Computed values

HSE06@PBE gives monoclinic Ca2Mg4AsBi3 (space group Cm, #8) (uniaxial [001] strain of +2.4%) a calculated smallest direct gap of 0.890 eV.
GLLB-SC predicts that orthorhombic ordered SnS1.5Se0.5 (space group Ima2, #46) has an electron effective mass of 0.39 m_e.
PBEsol predicts that cubic strontium manganese trioxide (remark: not the ground state) has a density of 5.814 g/cm³, a mean distance to the nearest neighbour of 2.052 Å, a lattice constant a of 3.790 Å and a mean distance from the Mn site to its 6 nearest neighbours of 1.895 Å. When it is measured, a = 3.806 Å (room-temperature powder XRD).
LDA predicts that zinc-blende GaAs (space group F-43m) (-2% biaxial strain in the (001) plane) has an energy relative to the unstrained cell of 7.164 meV/atom and a mean in-plane stress, positive in tension of -2.642 GPa.
vdW-DF2 predicts that trigonal Al2GaAs3 (space group P-3m1, #164) has a calculated band gap of 0.00 eV.
PET-MAD-S 1.6 (machine-learned potential) predicts that tetragonal trilithium antimonide (space group P4/mmm, #123) has a formation energy of -0.52 eV/atom.
SCAN gives AlB3N4 (space group P-4m2) (-1.5% biaxial strain in the (110) plane) a hole mass (harmonic mean over directions) of 0.803 m_e, an energy relative to the unstrained cell of 6.964 meV/atom and a mean in-plane stress, positive in tension of -10.87 GPa.
PBEsol predicts that SnPb8Si (space group Cm) has a volume of 38.1 Å³/atom.
r2SCAN gives tetragonal Ta2LaLiO7 (space group I-4m2, #119) a hole mass (harmonic mean over directions) of 1.497 m_e.
LDA gives trigonal ZnCaO2 (space group P3m1, #156) a lowest optical phonon at the zone centre (negative if imaginary) of 103.7 cm⁻¹, a mean electronic relative permittivity of 4.174 and a long-wavelength refractive index (mean over directions) of 2.043.
PBE predicts that tetragonal SnInMg6 (space group P4/mmm, #123) has a density of states within about 0.2 eV of the Fermi level of 0.417 states/eV per atom.
PBEsol predicts that MoNi (space group P4/mmm) has a magnetic moment of 0.02 μB/atom.
mBJ+SOC predicts that cubic ordered Sn0.25Si0.75C (space group P-43m, #215) ((111) biaxial strain, ε = +0.5%) has an electron effective mass of 0.46 m_e.
PBEsol gives rhombohedral Ir3Nb2Li3B (space group R3m, #160) a density of states within about 0.2 eV of the Fermi level of 0.522 states/eV per atom.
PBEsol gives cubic CoTiLa2O6 (space group Fm-3m, #225) (remark: doubtful) a formation energy of -2.88 eV/atom.
RPBE predicts that tetragonal NiMgPCl (space group I-4m2, #119) has a density of states within about 0.2 eV of the Fermi level of 0.819 states/eV per atom.
HSE03 predicts that monoclinic ordered Hf0.5Zr0.5O2 (space group Pc, #7) (pressurized to 10 GPa) has a calculated smallest direct gap of 5.757 eV.
PBE+D3(BJ) gives monoclinic Mo4S3Se4Te (space group Cm, #8) a calculated smallest direct gap of 1.057 eV.
PBE+D3 predicts that trigonal GeSSe (space group P3m1, #156) (uniaxial [1-100] strain of -0.5%) has a lowest optical phonon at the zone centre (negative if imaginary) of 142.2 cm⁻¹.
MACE-MPA-0 (machine-learned potential) predicts that tetragonal Zn2Co6BN (space group P4/mmm, #123) has a bulk modulus of 202 GPa.
LDA predicts that monoclinic KO3Cl (remark: doubtful) has a hole mass (harmonic mean over directions) of 5.165 m_e.
PBEsol gives a sheet of SnZrSe4 (at the lattice parameters of ZrSnS4) a work function of 5.53 eV.
PBEsol predicts that tetragonal ordered Sn0.125Si0.875 (space group P-4m2, #115) has a volume of 21.6 Å³/atom.
LDA gives rhombohedral GeBi2S4 (space group R-3m, #166) (remark: doubtful: it relaxed to a cell whose proportions differ from the given one's by over 8%) a volume of 21.3 Å³/atom.
LDA predicts that tetragonal ZrCrCN (space group P4/mmm, #123) (at the lattice parameters of VZrCN) has a magnetic moment of 0.57 μB/atom.
PBEsol gives orthorhombic GaScYN3 (space group Imm2, #44) a lattice constant a of 3.196 Å, a lattice constant b of 4.663 Å, a lattice constant c of 9.493 Å, a density of 5.766 g/cm³, a mean distance to the nearest neighbour of 2.193 Å and a shortest distance from Y to its first shell of neighbours of 2.299 Å.
PBEsol predicts that orthorhombic In2Sb2Se3Te3 (space group Imm2, #44) (-3% axial strain along [001] at fixed cross-section) has a calculated band gap of 0.00 eV.
GLLB-SC predicts that monoclinic silicon dioxide (space group C2/c, #15) (remark: doubtful) has a hole mass (harmonic mean over directions) of 2.955 m_e.
PBE predicts that CoAgCu2 (space group Cmmm) has a volume of 13.3 Å³/atom.
r2SCAN+D3(BJ) predicts that hexagonal NbSTe (space group P-6m2, #187) (applied [1-100]–[0001] shear of +2.4%) has a density of states within about 0.2 eV of the Fermi level of 1.095 states/eV per atom, an energy relative to the unstrained cell of 0.345 meV/atom and a shear stress of 0.214 GPa.
optB88-vdW predicts that monoclinic ZnMn2S3 (space group C2/m, #12) (ordered, space group C2/m) (remark: not the ground state) has a density of states within about 0.4 eV of the Fermi level of 0.581 states/eV per atom, a spin polarisation near the Fermi level of -30.22 % and a largest spin moment on one atom of 3.962 μB.
PBEsol gives SrCa3F8 (space group Pm-3m) (+3% uniaxial strain along [111], other dimensions held) a static dielectric constant of 8.8.